* Al4GaN2P3 in I-4m2, tetragonal: DFT-r2SCAN calculated energy gap 0.23 eV
* ZnNb5 in P4/mmm, tetragonal: MACE-MPA-0 (machine-learned potential) minimum optical phonon frequency ω_min at the Γ point (imaginary modes negative) 43.15 cm-1
* Pt4NiCd in P4/mmm: MGGAC calculated energy gap 0.00 eV
* Pb2BaO3 in C2/c, monoclinic, at 2 GPa: DFT-r2SCAN median energy of optical transitions 5.646 eV
* Ag4C4N4Te3S in Pm, +3% biaxial strain in the (001) plane: GW (G0W0 from HSE06) calculated energy gap 3.30 eV
* C16H24B2P2 in P-1, triclinic: DFT (LDA) calculated energy gap 3.88 eV
* Ge3Si3N8 in R3, rhombohedral: DFT-HSE06 mean atomic volume 10.3 Å³ per atom
* CaSnC2O6 in R-3: DFT-r2SCAN cell length a 5.120 Å, length of lattice vector c 17.44 Å, density ρ 3.506 g/cm3, average nearest-neighbour interatomic distance 1.521 Å
* TaWSSe3 in P-3m1, at 6 GPa: HSE06+D3(BJ) calculated energy gap 0.00 eV
* Mg4Ba4AsP3O2 in Amm2, orthorhombic, -4.5% biaxial strain in (010), no Poisson relaxation: DFT-PBEsol avg. in-plane stress (+ = tension) -7.447 GPa
* Ni7Ta in P-6m2, hexagonal: SevenNet-l3i5 (machine-learned potential) (remark: without LO-TO splitting) top zone-centre optical mode 278 cm-1
* Sn2BiKO6 in R3, rhombohedral: DFT-PBEsol bulk modulus 125 GPa
* CS14 in R-3m, rhombohedral, at 1.5 GPa: PET-OMat-S+D3(BJ) (machine-learned potential) mean atomic volume 22.6 Å³ per atom [experiment: CS14 (R-3m) at ambient pressure: volume = 25.30 Å³/atom (diffraction)]
* Al3InN3As in Cm, monoclinic, at the lattice parameters of InAl3N3P: DFT-PBEsol N(E) within ~0.2 eV of E_F 0.136 states/eV per atom
* Ca8Te3SeF8 in C2/m, monoclinic: DFT-r2SCAN calculated minimum direct band gap 2.256 eV
* TlLa5Se4 in I4/m, tetragonal: PET-OMat-S (machine-learned potential) bulk modulus 58 GPa